Simulation summary

## zinc blende indium antimonide (space group F-43m)
vdW-DF-C09 results
remark: without LO-TO splitting
highest optical phonon frequency at Γ: 179 1/cm
experiment: highest zone-centre phonon 180 cm⁻¹ (zinc blende, Raman spectroscopy)

## CsCl-type LaCd, under an applied pressure of 2 GPa
PET-OMAD-S (machine-learned potential) results
remark: without LO-TO splitting
highest optical phonon frequency at Γ: 108 1/cm

## rhombohedral LiYS2 (space group R-3m)
DFT-PBEsol results
remark: without LO-TO splitting
highest optical phonon frequency at Γ: 309 1/cm

## TiHfCAs (space group P3m1)
PET-MAD-S 1.6 (machine-learned potential) results
remark: without LO-TO splitting
highest optical phonon frequency at Γ: 558 1/cm

## tetragonal Ca2ZnN2 (space group I4/mmm), under an applied pressure of 4 GPa
PET-OMAD-S (machine-learned potential) results
remark: without LO-TO splitting
highest optical phonon frequency at Γ: 687 1/cm

## A15 Ti3Sb
DFT-PBEsol results
remark: without LO-TO splitting
highest optical phonon frequency at Γ: 305 1/cm

## AgCuSb2 (space group P-3m1)
DFT-PBEsol results
remark: without LO-TO splitting
highest optical phonon frequency at Γ: 192 1/cm

## hexagonal NbTiN2 (space group P-6m2)
MACE-MPA-0 (machine-learned potential) results
remark: without LO-TO splitting
highest optical phonon frequency at Γ: 629 1/cm